Computed values

Crystal, Symmetry, Case, Theory, Remark, Result, experiment
AlAsO6Sr2, Fm-3m, -, HSE03, -, calculated smallest direct gap 2.983 eV, -
CdSnO3, P21/m, -2.25% uniaxial strain along [010], DFT-r2SCAN, -, calculated smallest direct gap 1.389 eV, unstrained CdSnO3 (Pnma): band gap 3.0 eV (powder)
AgHI2, I4/mcm, -, DFT-PBEsol, -, calculated smallest direct gap 0.967 eV, -
HgPb2Se6Sn3, Cm, -, DFT-HSE06, -, calculated smallest direct gap 0.936 eV, -
AlAsB5P5, Pm, -1% [010] uniaxial strain, DFT-HSE06, doubtful, calculated smallest direct gap 0.500 eV, -
ZrSi2C3, Imm2, -, DFT-PBEsol, -, calculated smallest direct gap 0.290 eV, -
Cd2HfO6Sn, R3, -3% equibiaxial strain in (0001), TM, -, calculated smallest direct gap 2.140 eV, -
AlBiO6Zn2, R3, -3% equibiaxial strain in (11-20), DFT-HSE06, -, calculated smallest direct gap 2.585 eV, -
LiO (dilithium peroxide), P-62m, -, DFT (LDA), -, calculated smallest direct gap 2.766 eV, "LiO (P63/mmc): optical gap 3.0 eV (powder, 295 K, UV/Vis diffuse reflectance)"
PbZnSe2, P63mc, -, HISS, -, calculated smallest direct gap 2.096 eV, -
AsPSiZn, I212121, -, DFT (LDA), -, calculated smallest direct gap 1.138 eV, -
As2CaZn2, P-3m1, -, DFT-HSE06, -, calculated smallest direct gap 1.248 eV, -
AlPSeZn, R3m, +1.6% equibiaxial strain in (0001), DFT-PBEsol, -, calculated smallest direct gap 1.804 eV, -
α-BiO5PbV, -, under 5 GPa pressure, r2SCANh, -, calculated smallest direct gap 3.757 eV, -
HgPbS3Te2Zn3, Cm, -, DFT-r2SCAN, -, calculated smallest direct gap 1.312 eV, -
CdHg3Te8Zn4, P3m1, -, B1WC, -, calculated smallest direct gap 0.779 eV, -
MgN6 (magnesium diazide), Fddd, -, GLLB-SC, -, calculated smallest direct gap 6.929 eV, -
TiSi6C7, R3m, -, GFN1-xTB (tight binding), -, calculated smallest direct gap 0.777 eV, -
CdAt2, R-3m, at 1.5 GPa, HSE06+D3, -, calculated smallest direct gap 2.311 eV, -
AgHgPTe4, Pc, -, DD-RSH-CAM, -, calculated smallest direct gap 1.050 eV, -
β-triberyllium dinitride, -, -, DD-RSH-CAM, -, calculated smallest direct gap 6.971 eV, "Be3N2 (Ia-3): band gap 3.8 eV (film, ellipsometry)"
CdPb5S5Se, P3m1, -1% [0001] uniaxial strain, DFT-HSE06, -, "calculated smallest direct gap 0.942 eV; energy relative to the unstrained cell 0.462 meV/atom; uniaxial stress, positive in tension -0.571 GPa", -
layered perovskite dipotassium tetrafluorozincate, -, -, DFT-HSE06, -, calculated smallest direct gap 8.096 eV, -
AgAlSe2 (silver aluminium diselenide), P3m1, +1.5% [1-100] uniaxial strain, GW (G₀W₀@HSE06), -, calculated smallest direct gap 2.321 eV, "unstrained AgAlSe2 (chalcopyrite, I-42d): band gap 2.55 eV"
Na2Te5, C2/m, -, DFT-HSE06, -, calculated smallest direct gap 0.682 eV, -
AgFPbSe, P4/nmm, -, r2SCAN+rVV10+SOC, -, calculated smallest direct gap 1.776 eV, -
Cs2Se4TlV, I-42m, under 2 GPa pressure, GW (G₀W₀@r2SCAN), -, calculated smallest direct gap 3.001 eV, -
Ge3Si2Sn, I-4m2, -2% [001] uniaxial strain, DFT-HSE06, -, calculated smallest direct gap 0.710 eV, -
SiC (carborundum), P-6m2, "-3% strain along the [0001] axis, no transverse cell relaxation", MS1, -, calculated smallest direct gap 2.148 eV, "unstrained SiC (3C, F-43m): smallest direct gap 6.0 eV (298 K)"
alpha-copper(I) gallium oxide, -, "+1.6% strain along the [0001] axis, no transverse cell relaxation", DFT-HSE06, -, calculated smallest direct gap 3.642 eV, "unstrained CuGaO2 (Pna21): band gap 1.47 eV (powder, diffuse reflectance absorption edge)"
scheelite-type YVO4, I41/a, -1% biaxial strain in the (100) plane, DFT-PBEsol, -, calculated smallest direct gap 2.740 eV, "unstrained YVO4 (I41/amd): optical gap 3.7 eV (powder, 295 K, inflection point of the photoluminescence excitation edge)"
AuCd2InSe4, Cm, -, DFT-HSE06, -, calculated smallest direct gap 0.358 eV, -